First-principles data

MoWN2 (space group P3m1, no. 156), (10-10)-plane biaxial strain: -1.5%; PET-OMAD-S (machine-learned potential); volume: 9.8 Å³ per atom
ZrHfSe4 (space group Pmmn, no. 59); DFT (LDA); volume: 22.6 Å³ per atom
trigermanium tetranitride (space group I-43d, no. 220), uniaxial [110] strain of +2.4%; DFT-PBEsol; volume: 11.4 Å³ per atom
Ruddlesden–Popper Zr2Ba3O7; SevenNet-0 (machine-learned potential); volume: 16.7 Å³ per atom
NiMn (space group R-3m, no. 166); revTPSS (remark: doubtful); volume: 10.3 Å³ per atom [expt.: NiMn (P4/mmm): volume = 11.89 Å³/atom (diffraction)]
MoWSe4 (space group P-6m2, no. 187), (0001)-plane biaxial strain: -0.8%; GFN1-xTB (tight binding) (remark: doubtful: it relaxed to a cell whose proportions differ from the given one's by over 8%); volume: 19.1 Å³ per atom
rock-salt lanthanum monophosphide (space group Fm-3m, no. 225); WC; volume: 26.8 Å³ per atom [expt.: volume = 27.34 Å³/atom (diffraction)]
InNi6As (space group P4/mmm, no. 123), (001)-plane biaxial strain: -1.5%; DFT-PBE; volume: 12.1 Å³ per atom
GeSi5N8 (space group R-3m, no. 166), at 12 gigapascals; GFN1-xTB (tight binding); volume: 8.8 Å³ per atom
HgNa2I4 (space group I-4, no. 82); PET-OMat-S (machine-learned potential); volume: 46.7 Å³ per atom
NiGd (space group Cmcm, no. 63), uniaxial [001] strain of -3.6%; DFT-PBE; volume: 20.6 Å³ per atom [expt.: unstrained NiGd (Cmcm): volume = 20.62 Å³/atom (diffraction)]
Ba2TiNbO6 (space group P4/mmm); optB88-vdW; volume: 13.5 Å³ per atom
Nb2TaBaO6 (space group Cm, no. 8); DFT-PBE; volume: 14.7 Å³ per atom
IrNi5Cu2Al8 (space group Cmmm), -1% biaxial strain in the (001) plane; SevenNet-l3i5 (machine-learned potential); volume: 12.5 Å³ per atom
AgSbAsI (space group Pmc21, no. 26); DFT-PBEsol; volume: 27.1 Å³ per atom
PbSnMgBr6 (space group P312, no. 149), at 4 gigapascals; DFT-PBEsol; volume: 28.2 Å³ per atom